DFT results

monoclinic BiSCl in #11 was studied in hybrid DFT (HSE06), where its theoretical least direct gap equals 2.34 eV. Experimentally, BiSCl (Pnma) has a band gap of 1.9 eV (powder).
rhombohedral SnGeO3 in #148 was studied in HSE06+D3, where its theoretical least direct gap equals 3.86 eV, its density equals 5.60 g/cm³ and its energy above competing phases equals 20 meV/atom.
Cu2O in Pn-3m was studied in hybrid DFT (HSE06), where its theoretical least direct gap equals 2.06 eV. Measurements on it find a band gap of 2.17 eV (0 K).
Within hybrid DFT (HSE06), rhombohedral Na2PbF6 in #148 is found to have a theoretical least direct gap of 5.36 eV.
Within HSE06+D3, bismoclite (BiOCl) is found to have a theoretical least direct gap of 4.19 eV, a density of 8.03 g/cm³ and an energy above competing phases of -121 meV/atom. In experiments on it, the smallest direct gap is 3.5 eV (298 K, optical absorption) and the density is 7.72 g/cm³ (tetragonal, 298 K).
Within r2SCAN+rVV10, Zn3BN3 in P63/mmc is found to have a theoretical least direct gap of 0.51 eV.
Within r2SCAN+D4, orthorhombic GaTeBr in #58 is found to have a theoretical least direct gap of 2.49 eV.
Within hybrid DFT (HSE06), beta-GaS in #194 is found to have a theoretical least direct gap of 2.61 eV. In the lab, GaS (P63/mmc) shows a smallest direct gap of 2.8 eV (298 K, approximate one-photon absorption edge).
cubic SrZrO3 in #221 was studied in hybrid DFT (HSE06), where its theoretical least direct gap equals 5.27 eV.
rhombohedral Ca2PI in #166 was studied in hybrid DFT (HSE06), where its theoretical least direct gap equals 2.73 eV.
trigonal K2HfI6 in #147 was studied in hybrid DFT (HSE06), where its theoretical least direct gap equals 3.26 eV.
Within hybrid DFT (HSE06), tetragonal Sr3In2O5Br2 in #139 is found to have a theoretical least direct gap of 4.22 eV.